Simulation summary

| Crystal | Symmetry | System | lab value | Theory | Remark | Result |
|---|---|---|---|---|---|---|
| Cu2CdSn3S8 | R-3m | - | - | r²SCAN+rVV10 | - | G 27 GPa; modulus of elasticity 69 GPa |
| LiGa(BO₃)(OH)·H₂O | Cc | - | - | r²SCAN+rVV10 | - | theoretical energy band gap 5.06 eV |
| Ti2GaN | P63/mmc | neutral N vacancy | - | DFT (r2SCAN) | - | vacancy-induced change in total magnetic moment 1.49 Bohr magnetons |
| ZnMg₂O₃ | Cmc2₁ | - | - | r²SCAN for the defects, against the other code's G0W0 band edges | - | p-type doping limit above the G0W0 VBM 0.99 eV; n-type dopability limit EC − EF (EC from one-shot GW) -0.58 eV |
| GaMg₂CuS₄ | I-42m | - | - | a calculation of effective masses (r²SCAN on HSE06's structure, without spin-orbit coupling) | - | abs(Ec↑ − Ec↓) 0.00 eV; energy separation to the next conduction band at the CBM 0.73 eV; minimum energy spacing between the highest and second-highest valence bands near the band edge 0.00 eV; hole effective mass in the lightest direction 4.53 m_0; largest principal effective mass of holes 7.82 m_0; absolute VBM offset between spin channels 0.00 eV |
| MoWO₆ | Amm2 | Ti replacing W (TiW) | - | the study of a defect (r²SCAN, against HSE06's band edges) | - | ΔHf of the defect at EF = E_VBM + Eg/2 in its most favorable growth limit 2.35 eV |
| Fe₁₁CrSi₄ | R-3m | - | - | DFT (r2SCAN) | - | density ρ 7.28 g cm⁻³; energy above the convex hull of competing phases 44 meV per atom; cohesive energy 4.76 eV per atom; DOS at the Fermi level 0.61 per eV per atom |
| SbTe₅ | P2/m | - | - | r²SCAN+D4 | - | interlayer sliding barrier 7.90 meV/Å²; sliding barrier ΔE_slide (larger value if there are two inequivalent gaps) 7.90 meV/Å² |
| Ca3Ni6Ge2 | Im-3m | - | - | DFT (r2SCAN) | - | particle elongation (Gibbs–Wulff construction) 1; equilibrium morphology flatness 1; average surface energy of the equilibrium crystal shape 1.137 J m-2; E_form (5 nm NP) -0.184 eV per atom; sphericity of the Wulff shape 0.94 |
| Co3Ni | P63/mmc | (0001) surface | - | DFT (r2SCAN) | - | O adsorption energy (r2SCAN) -0.296 eV |
| HfCrGe2 | Pbam | - | - | DFT (r2SCAN) | - | theoretical energy band gap 0.00 eV |
| (10-10) NbGa₃Ca₃Si₂O₁₄ surface | P321 | - | - | DFT (r2SCAN) | - | VBM depth below vacuum 6.73 eV |
| cubic K₂SiF₆ | Fm-3m | - | optical gap = 9.6 eV (powder, 7.3 K, exciton peak in synchrotron VUV luminescence excitation spectrum) | r²SCAN+rVV10 | - | theoretical energy band gap 8.70 eV |
| Cs2Te4O9 | I-42d | - | - | hybrid DFT (HSE06) | - | theoretical Eg (direct) 3.91 eV; density ρ 5.02 g cm⁻³; energy above the convex hull of competing phases -27 meV per atom |
| (210) GeSiS₄ surface | I222 | - | - | DFT (r2SCAN) | - | surface energy per unit area 0.04 J m-2 |
| Sc4Ni3Ru | P4/mmm | (104) surface | - | DFT (r2SCAN) | on (104), S next to Ru and Sc, H to Sc | H₂S dissociation barrier relative to the adsorbed molecule at the r2SCAN level 0.00 eV |
| ScBiO₃ | R3c | - | - | DFT (r2SCAN) | without LO-TO splitting | highest Γ-point phonon frequency 668 cm-1 |
| (130) PtAgAsS₂ surface | Cmc2₁ | - | - | RPBE | - | adsorption energy of atomic carbon at the GGA-RPBE level 2.93 eV; RPBE-calculated adsorption energy E_ads for CH₃ 0.48 eV; ΔE(*C) − ΔE(*CH₃) (GGA-RPBE) 2.45 eV |
| ZnPtPr₂ | P2₁/m | - | - | DFT (r2SCAN) | - | enthalpy of formation -0.77 eV per atom |
| SnMgLi₂S₄ | Pmn2₁ | - | - | r²SCAN+rVV10 | - | density ρ 2.70 g cm⁻³; energy above the convex hull of competing phases 6 meV per atom; cohesive energy 3.82 eV per atom |
| CdMg₅S₆ | P31m | - | - | a hybrid's calculation of manganese's light (HSE06 ΔSCF on r²SCAN+U's structure, scaled to measurement) | - | emission energy Eem of Mn²⁺ 2.206 eV |
| In₂Ba₃O₆ | I4/mmm | - | band gap = 2.8 eV (tetragonal, powder) | DD-r²SCANH with spin-orbit coupling | - | theoretical energy band gap 2.96 eV |
| Cu₄PtCa | P-6m2 | - | - | DFT (r2SCAN) | - | incompressibility 120 GPa |
| SnNiCl₆ | P-31c | - | - | r²SCAN+U+rVV10 | - | G 12 GPa; modulus of elasticity 31 GPa |
| Ga₂Pd | Fm-3m | - | - | DFT (r2SCAN) | - | mean atomic volume 17.3 Å3/atom |
| Ta2Al3 | C2/m | - | - | DFT (r2SCAN) | - | incompressibility 151 GPa |
| Ga₂Cu₂Te₃S | C2 | - | - | hybrid DFT (HSE06) | - | HSE06 hole complexity factor 1.1; mh* in the lightest direction (HSE06) 0.43 m_0; mh* in the heaviest direction (HSE06) 0.67 m_0; minimum same-k energy spacing between the topmost valence band and the next near the valence band maximum in HSE06 0.02 eV; assured valence-band Fermi surface complexity factor Nv*K* from HSE06 1.1; assured hole density-of-states effective mass (HSE06) 0.55 m_0 |
| Ru₃P₂ | P-4m2 | - | - | DFT (r2SCAN) | - | enthalpy of formation -0.32 eV per atom |
| V₅Li₃O₈ | R-3m | - | - | DFT (r2SCAN) | - | particle elongation (Gibbs–Wulff construction) 1.017; equilibrium morphology flatness 1; fractional area of the dominant set of symmetry-equivalent faces on the Wulff polyhedron 99 %; average surface energy of the equilibrium crystal shape 1.19 J m-2; E_form (5 nm NP) -2.399 eV per atom; sphericity of the Wulff shape 0.81 |
| Al₂TiSi | I4/mmm | - | - | DFT (r2SCAN) | - | incompressibility 125 GPa |
| CsInF3 | Fm-3m | - | - | r²SCAN, harmonic | - | r2SCAN frequency of the lowest optical mode at Γ (negative values denote imaginary frequencies) -25 cm-1; highest Γ-point phonon frequency without LO-TO splitting (r2SCAN) 475 cm-1; lowest r2SCAN phonon frequency at zone-boundary points q = G/2 (negative if imaginary) -29 cm-1; largest imaginary phonon frequency (r2SCAN, given as negative, 0 if none) -34 cm-1; highest frequency in the r²SCAN phonon dispersion 475 cm-1 |
| CaCd7Zn8Se8S8 | P1 | - | - | DFT (r2SCAN) | - | magnetic moment 0.00 μB/atom |